DFT results

| formula | symmetry | system | method | remark | calculated smallest direct gap [eV] | observed |
|---|---|---|---|---|---|---|
| monoclinic lanthanum tantalate | P2/c | - | HSE06@PBE | - | 6.188 | - |
| La8N4S3Se3 | Pm | - | HSE06@PBE | - | 2.428 | - |
| rhombohedral boron phosphide | R-3m | - | DFT (PBEsol) | - | 2.321 | BP (F-43m): smallest direct gap 4.25 eV (film, photo- and electroreflectance) |
| orthorhombic GeSi3O8 | Immm | - | r2SCAN+rVV10 | - | 4.638 | - |
| orthorhombic AlB3N4 | Imm2 | at p = 4.5 GPa | PBE+D4 | - | 2.999 | - |
| rhombohedral LaSc2LuO6 | R32 | in the LaSc2BiO6 lattice | DFT (PBE) | - | 3.551 | - |
| α-PbO2-type SnO2 | Pbcn | - | HSE06@PBE | - | 2.650 | SnO2 (Pbcn): band gap 3.74 eV (film, optical transmission) |
| monoclinic GaIn2BN4 | Cm | - | DFT (PBE) | - | 0.350 | - |
| orthorhombic PbHg2ZnTe4 | Pmm2 | - | DFT (PBE) | doubtful: the gap is so narrow that the bands may be crossed or inverted | 0.627 | - |
| cubic hafnium silicate | F-43m | - | GW (G0W0 from PBE) | - | 6.928 | - |
| Cd2SSe | Cm | +1.5% shear strain between [100] and [010] | HSE06@PBE | - | 1.590 | - |
| CsRbAl2Cl6 | F-43m | on the lattice of CsRbTl2Cl6 | HSE06@PBE | - | 4.218 | - |
| rhombohedral GaAlAsSb | R3m | in the GaAlPSb lattice | DFT (PBE) | - | 0.496 | - |
| monoclinic HfPtS2Se2 | Pm | [010] axis strained uniaxially by -2% | HSE06@PBE | - | 1.166 | - |
| tungsten disulfide | - | freestanding sheet, uniaxial ε = +3% along the shortest lattice translation | PBE0@PBE | - | 2.777 | - |
| aluminum antimonide | - | - | WC | - | 1.212 | smallest direct gap 2.3 eV |
| Mg2GeO4 | P-3m1 | +0.5% biaxial strain in the (0001) plane | DFT (PBEsol) | - | 3.266 | Mg2GeO4 (spinel, Fd-3m): optical gap 5.1 eV (film, spectroscopic ellipsometry) |
| t-zirconia | - | - | DFT-LDA | - | 4.061 | ZrO2 (tetragonal, P42/nmc): smallest direct gap 5.87 eV (film, nanostructure, 5 nm layers in Al2O3 nanolaminate, Al2O3 absorption subtracted, optical transmission and reflection) |
| 8H-silicon carbide | - | - | RPBE | - | 2.926 | SiC (3C, F-43m): smallest direct gap 5.8 eV (X5v-X1c critical point transition, assigned with band calculation, reflectivity) |
| orthorhombic HfSnO4 | Cmmm | - | GW (G0W0 from PBE) | - | 4.032 | - |
| Sb2SeTe2 | - | freestanding sheet | PW91 | - | 0.919 | - |
| trigonal SrBiSbO6 | P312 | at p = 20 GPa | DFT (PBEsol) | - | 2.220 | - |
| orthorhombic lithium chromate | Cmcm | - | HSEsol | - | 3.829 | - |
| Ga5AlPAs5 | P3m1 | +0.5% uniaxial strain along [1-100] | HSE06@PBE | - | 1.169 | - |